MgSnP2O8 (C2/m, No. 12), Ga at the Sn position (Ga_{Sn}), substituted fraction x = 1/4
functional: DFT-HSE06
calculated maximum gap around the Fermi energy: 4.658 eV
calculated E_LUMO − E_HOMO: 0.000 eV
total spin magnetic moment of the cell: 1 Bohr magnetons
largest local magnetic moment (spin contribution): 0.100 Bohr magnetons

CZTS (I-42m, No. 121), As at the Cu position (As_{Cu}), substituted fraction x = 1/10
functional: DFT-HSE06
calculated maximum gap around the Fermi energy: 1.017 eV
calculated E_LUMO − E_HOMO: 1.017 eV

BiTaO4 (P-1), Nb substituting for Ta (site 1 of 2), 1 in 4
functional: DFT-PBEsol
calculated maximum gap around the Fermi energy: 2.709 eV
calculated E_LUMO − E_HOMO: 2.709 eV
measured: undoped BiTaO4 (P-1): band gap = 2.77 eV (powder, UV-visible diffuse reflectance)

Fr2TaSCl5 (I4mm)
functional: mTASK
calculated maximum gap around the Fermi energy: 3.478 eV
calculated E_LUMO − E_HOMO: 3.478 eV

InGaSSe (R3m)
functional: HSE06+D3(BJ)
calculated maximum gap around the Fermi energy: 1.462 eV
calculated E_LUMO − E_HOMO: 1.462 eV

wurtzite-stannite copper zinc germanium sulfide (Pmn2_1, No. 31)
functional: r²SCAN+D3(BJ)
calculated maximum gap around the Fermi energy: 0.980 eV
calculated E_LUMO − E_HOMO: 0.980 eV
measured: band gap = 2.04 eV (orthorhombic)

BeCd2SeTe2 (I-4m2, No. 119), Cu at the Be position (Cu_{Be}), substituted fraction x = 1/5
functional: DFT (LDA)
calculated maximum gap around the Fermi energy: 0.702 eV
calculated E_LUMO − E_HOMO: 0.000 eV

In3Ga2AsSb4 (C2, No. 5)
functional: DFT-HSE06
calculated maximum gap around the Fermi energy: 0.246 eV
calculated E_LUMO − E_HOMO: 0.246 eV

CsNa2Bi (R-3m, No. 166), neutral missing Bi atom (v_{Bi}), 32 atoms/cell
functional: DFT-HSE06
remark: doubtful: a hybrid seldom loses a moment, so this one has probably kept a false state from its start
calculated maximum gap around the Fermi energy: 0.286 eV
calculated E_LUMO − E_HOMO: 0.000 eV
total spin magnetic moment of the cell: 0.001 Bohr magnetons
largest local magnetic moment (spin contribution): 0.000 Bohr magnetons

gamma-lithium thiophosphate
functional: evGW@r²SCAN
calculated maximum gap around the Fermi energy: 5.536 eV
calculated E_LUMO − E_HOMO: 5.536 eV

AsS2 (P2_1, No. 4)
functional: DD-RSH-CAM
calculated maximum gap around the Fermi energy: 2.279 eV
calculated E_LUMO − E_HOMO: 2.279 eV

K4MnCl6 (Im-3m), S substituting for Cl, 1 in 18
functional: DFT-r2SCAN
calculated maximum gap around the Fermi energy: 1.634 eV
calculated E_LUMO − E_HOMO: 0.878 eV

Ca3AsP2 (P-62m, No. 189), neutral missing P atom (v_{P}), 36 atoms/cell
functional: TASK
calculated maximum gap around the Fermi energy: 0.645 eV
calculated E_LUMO − E_HOMO: 0.000 eV

BrCl (Cmcm)
functional: r²SCAN+D3(BJ)
calculated maximum gap around the Fermi energy: 1.987 eV
calculated E_LUMO − E_HOMO: 1.987 eV

triclinic hilgardite (Ca2H2B5O10Cl) (P1, No. 1), neutral missing H atom (v_{H}) (site 1 of 2), 40 atoms/cell
functional: DFT-HSE06
calculated maximum gap around the Fermi energy: 4.640 eV
calculated E_LUMO − E_HOMO: 2.262 eV
total spin magnetic moment of the cell: 1 Bohr magnetons
largest local magnetic moment (spin contribution): 0.541 Bohr magnetons

Hf4SnSe9Te (Cm), neutral Hf vacancy (site 3 of 4), 30-atom cell
functional: HSE06+D3(BJ)
calculated maximum gap around the Fermi energy: 0.487 eV
calculated E_LUMO − E_HOMO: 0.000 eV

BaIn2Te4 (Cccm, No. 66), Bi at the Te position (Bi_{Te}) (site 1 of 2), substituted fraction x = 1/16
functional: WC
remark: doubtful
calculated maximum gap around the Fermi energy: 0.386 eV

Hg3ZrSe2Cl6 (P2_1/c, No. 14), Cd at the Hg position (Cd_{Hg}) (site 1 of 2), substituted fraction x = 1/6
functional: optB86b-vdW
calculated maximum gap around the Fermi energy: 2.462 eV
calculated E_LUMO − E_HOMO: 2.462 eV

silica (Pnnm, No. 58), Ga at the Si position (Ga_{Si}), substituted fraction x = 1/16
functional: PBE0
calculated maximum gap around the Fermi energy: 5.004 eV
calculated E_LUMO − E_HOMO: 2.832 eV
total spin magnetic moment of the cell: 1 Bohr magnetons
largest local magnetic moment (spin contribution): 0.429 Bohr magnetons
measured: undoped SiO2 (amorphous, fused silica): band gap = 9.0 eV (298 K)

BaSrBiAt (R3m, No. 160), neutral missing Sr atom (v_{Sr}), 28 atoms/cell
functional: DFT-HSE06
calculated maximum gap around the Fermi energy: 0.776 eV
total spin magnetic moment of the cell: 2 Bohr magnetons
largest local magnetic moment (spin contribution): 0.364 Bohr magnetons

RbPS3 (Immm, No. 71)
functional: DD-r²SCANH
calculated maximum gap around the Fermi energy: 4.253 eV
calculated E_LUMO − E_HOMO: 4.253 eV

Sc2CoSnO6 (R3)
functional: DFT-HSE06
calculated maximum gap around the Fermi energy: 3.977 eV
calculated E_LUMO − E_HOMO: 3.977 eV
largest local magnetic moment (spin contribution): 2.688 Bohr magnetons

M-type lutetium tantalate (C2/c, No. 15)
functional: revPBE0
calculated maximum gap around the Fermi energy: 6.569 eV
calculated E_LUMO − E_HOMO: 6.569 eV

NaAlPb2O6 (R3, No. 146), Li at the Na position (Li_{Na}), substituted fraction x = 1/4
functional: DD-PBE0
calculated maximum gap around the Fermi energy: 1.829 eV
calculated E_LUMO − E_HOMO: 1.829 eV

Rb4HfTe4 (I-42m, No. 121), S at the Te position (S_{Te}), substituted fraction x = 1/16
functional: DFT-HSE06
calculated maximum gap around the Fermi energy: 3.148 eV
calculated E_LUMO − E_HOMO: 3.148 eV

LaBi2AlO6 (R3)
functional: DFT-HSE06
calculated maximum gap around the Fermi energy: 4.040 eV
calculated E_LUMO − E_HOMO: 4.040 eV

Cu2ZrS3, neutral antisite Cu on the S sublattice (Cu_{S}) (next to 3 Cu and 1 Zr) in a sheet, 36 atoms/cell
functional: HISS
calculated maximum gap around the Fermi energy: 1.427 eV
calculated E_LUMO − E_HOMO: 0.736 eV
total spin magnetic moment of the cell: 1 Bohr magnetons
largest local magnetic moment (spin contribution): 0.415 Bohr magnetons

K2CaSnO4 (P2/m, No. 10), neutral antisite Ca on the Sn sublattice (Ca_{Sn}), 32 atoms/cell
functional: r²SCAN+D3(BJ)
calculated maximum gap around the Fermi energy: 3.149 eV
calculated E_LUMO − E_HOMO: 0.000 eV

chalcopyrite silver indium sulfide (I-42d, No. 122), Pb at the In position (Pb_{In}), substituted fraction x = 1/8
functional: DFT-HSE06
calculated maximum gap around the Fermi energy: 0.862 eV
calculated E_LUMO − E_HOMO: 0.000 eV
measured: undoped AgInS2 (chalcopyrite, I-42d): band gap = 1.9 eV (direct, at unspecified low temperature, electroreflectance)

ordered Sc0.875In0.125N (P4/mmm, No. 123)
functional: DFT-r2SCAN
calculated maximum gap around the Fermi energy: 0.464 eV
calculated E_LUMO − E_HOMO: 0.464 eV

Sr3ScRhO6 (R-3c, No. 167), Mn at the Rh position (Mn_{Rh}), substituted fraction x = 1/4
functional: RS-DDH
calculated maximum gap around the Fermi energy: 3.600 eV
calculated E_LUMO − E_HOMO: 3.600 eV
total spin magnetic moment of the cell: 4 Bohr magnetons
largest local magnetic moment (spin contribution): 3.467 Bohr magnetons

SrMoN3 (P1, No. 1), Ta at the Mo position (Ta_{Mo}) (site 1 of 2), substituted fraction x = 1/6
functional: MN15
calculated maximum gap around the Fermi energy: 3.107 eV
calculated E_LUMO − E_HOMO: 3.107 eV
total spin magnetic moment of the cell: 1 Bohr magnetons
largest local magnetic moment (spin contribution): 0.281 Bohr magnetons